First-principles data

PdSrF<sub>6</sub> in R-3, rhombohedral, neutral Pd self-interstitial, 32-atom host supercell; LC-ωPBE (remark: doubtful: a hybrid seldom loses a moment, so this one has probably kept a false state from its start); theoretical width of the largest electronic gap close to E<sub>F</sub> 7.450 eV; theoretical HOMO-LUMO gap 7.450 eV; net magnetic moment of the simulation cell (spin only) 0.000 μ_B; largest atomic spin magnetic moment 0.758 μ_B
Nb<sub>2</sub>O<sub>5</sub> in C2/m, monoclinic, Y incorporated on the Nb sublattice, 1/8 substitution; TASK; theoretical width of the largest electronic gap close to E<sub>F</sub> 3.732 eV; theoretical HOMO-LUMO gap 3.732 eV; vs experiment: Nb2O5 (phase not stated): band gap = 3.4 eV (n-type)
zinc blende ZnTe; BEEF-vdW; theoretical width of the largest electronic gap close to E<sub>F</sub> 1.254 eV; theoretical HOMO-LUMO gap 1.254 eV; vs experiment: band gap = 2.28 eV (cubic, 300 K, direct)
ZrGe<sub>2</sub>N<sub>4</sub> in Cc, monoclinic, vanadium incorporated on the Zr sublattice, 1/4 substitution; DFT-HSE06; theoretical width of the largest electronic gap close to E<sub>F</sub> 2.271 eV; theoretical HOMO-LUMO gap 2.271 eV; net magnetic moment of the simulation cell (spin only) 1 μ_B; largest atomic spin magnetic moment 0.799 μ_B
V<sub>2</sub>HfBaO<sub>8</sub> in P-3m1, trigonal; HISS; theoretical width of the largest electronic gap close to E<sub>F</sub> 5.416 eV; theoretical HOMO-LUMO gap 5.416 eV
MoV<sub>2</sub>TiO<sub>10</sub> in P4, tetragonal, neutral F in an interstitial position, 28-atom host supercell; DFT-HSE06; theoretical width of the largest electronic gap close to E<sub>F</sub> 1.658 eV; theoretical HOMO-LUMO gap 1.042 eV; net magnetic moment of the simulation cell (spin only) 0.999 μ_B; largest atomic spin magnetic moment 0.723 μ_B
rhombohedral CrCl<sub>3</sub>, Pt incorporated on the Cr sublattice, 1/8 substitution; DFT-HSE06 (remark: doubtful: the cells may be in different spin or electronic states, so their differences needn't come from the stated change); theoretical width of the largest electronic gap close to E<sub>F</sub> 1.737 eV; theoretical HOMO-LUMO gap 1.356 eV; net magnetic moment of the simulation cell (spin only) 20 μ_B; vs experiment: undoped CrCl3 (R-3): optical gap = 1.76 eV (single crystal, low-temperature absorbance)
ZnCdSeTe in I2<sub>1</sub>2<sub>1</sub>2<sub>1</sub>, orthorhombic; MGGAC; theoretical width of the largest electronic gap close to E<sub>F</sub> 1.895 eV; theoretical HOMO-LUMO gap 1.895 eV
Mg<sub>2</sub>C in Fm-3m, cubic, Ge incorporated on the Mg sublattice, 1/32 substitution; HISS (remark: doubtful); theoretical width of the largest electronic gap close to E<sub>F</sub> 1.620 eV; net magnetic moment of the simulation cell (spin only) 0.500 μ_B; largest atomic spin magnetic moment 0.032 μ_B
Cd<sub>3</sub>Mg<sub>3</sub>S<sub>4</sub>Te<sub>2</sub> in P3m1, trigonal; GW (G₀W₀@r²SCAN); theoretical width of the largest electronic gap close to E<sub>F</sub> 0.975 eV; theoretical HOMO-LUMO gap 0.975 eV
CuAgCs<sub>2</sub>O<sub>4</sub> in Amm2, orthorhombic, neutral vacant Cu site, 32-atom host supercell; r²SCAN0 (remark: doubtful); theoretical width of the largest electronic gap close to E<sub>F</sub> 1.944 eV
ordered Ge<sub>1.5</sub>Si<sub>1.5</sub>N<sub>4</sub> in P-6, hexagonal, Hf incorporated on the Ge sublattice, 1/6 substitution; DFT-HSE06; theoretical width of the largest electronic gap close to E<sub>F</sub> 4.652 eV; theoretical HOMO-LUMO gap 4.652 eV
cubic pyrochlore Nb<sub>2</sub>Ca<sub>2</sub>O<sub>7</sub>, Si incorporated on the Nb sublattice, 1/8 substitution; DFT-HSE06; theoretical width of the largest electronic gap close to E<sub>F</sub> 3.077 eV; theoretical HOMO-LUMO gap 0.000 eV; net magnetic moment of the simulation cell (spin only) 1 μ_B; largest atomic spin magnetic moment 0.209 μ_B; vs experiment: undoped Nb2Ca2O7 (phase not stated): band gap = 4.3 eV (powder)
Ga2AlAsSb2 in Cm, Mg substituting for Al, 1 in 6; DFT-HSE06; theoretical width of the largest electronic gap close to E<sub>F</sub> 0.841 eV; theoretical HOMO-LUMO gap 0.000 eV
WSTe in P1, triclinic, Sb incorporated on the Te sublattice (site 1 of 4), 1/8 substitution; DFT (LDA); theoretical width of the largest electronic gap close to E<sub>F</sub> 0.443 eV; theoretical HOMO-LUMO gap 0.000 eV
Al<sub>2</sub>InSc<sub>2</sub>N<sub>5</sub> in I4mm, tetragonal; DFT-HSE06; theoretical width of the largest electronic gap close to E<sub>F</sub> 1.830 eV; theoretical HOMO-LUMO gap 1.830 eV
ilmenite NiTiO3 in R-3; DFT-HSE06 (remark: not the ground state); theoretical width of the largest electronic gap close to E<sub>F</sub> 4.081 eV; theoretical HOMO-LUMO gap 4.081 eV; largest atomic spin magnetic moment 1.740 μ_B; vs experiment: ordered moment = 2.3 μB (for Ni, neutron diffraction)
GeS<sub>2</sub> in I-42d, tetragonal; DFT-r2SCAN; theoretical width of the largest electronic gap close to E<sub>F</sub> 2.959 eV; theoretical HOMO-LUMO gap 2.959 eV; vs experiment: GeS2 (phase not stated): band gap = 3.4 eV
KTaO3 in C2/c, neutral Ta vacancy (6-fold site), 40-atom cell; r²SCANh; theoretical width of the largest electronic gap close to E<sub>F</sub> 4.119 eV; theoretical HOMO-LUMO gap 0.408 eV; net magnetic moment of the simulation cell (spin only) 1 μ_B; largest atomic spin magnetic moment 0.201 μ_B; vs experiment: KTaO3 (Pm-3m): band gap = 3.5 eV (n-type)
Zn<sub>8</sub>S<sub>4</sub>Se<sub>3</sub>Te in Pmm2, orthorhombic, neutral vacant Zn site (site 4 of 5), 32-atom host supercell; RS-DDH (remark: doubtful: the moment doesn't fit the electron count, so bands are partly filled on this k-mesh); theoretical width of the largest electronic gap close to E<sub>F</sub> 1.724 eV; theoretical HOMO-LUMO gap 0.000 eV; net magnetic moment of the simulation cell (spin only) 1 μ_B; largest atomic spin magnetic moment 0.309 μ_B
CrMnSb2O8 in Cmmm, neutral Mn-on-Sb antisite, 24-atom cell; M11 (remark: not the ground state; doubtful); theoretical width of the largest electronic gap close to E<sub>F</sub> 0.409 eV; theoretical HOMO-LUMO gap 0.000 eV
Zn<sub>2</sub>Mg<sub>2</sub>S<sub>3</sub>Te in Cm, monoclinic; DFT-HSE06; theoretical width of the largest electronic gap close to E<sub>F</sub> 2.233 eV; theoretical HOMO-LUMO gap 2.233 eV
MnK<sub>2</sub>Se<sub>2</sub> in Ibam, orthorhombic; GW (G₀W₀@r²SCAN) (remark: not the ground state); theoretical width of the largest electronic gap close to E<sub>F</sub> 2.652 eV; theoretical HOMO-LUMO gap 2.652 eV
IrPTe in Pca2<sub>1</sub>, orthorhombic, S incorporated on the P sublattice, 1/8 substitution; DFT-HSE06; theoretical width of the largest electronic gap close to E<sub>F</sub> 0.985 eV; theoretical HOMO-LUMO gap 0.000 eV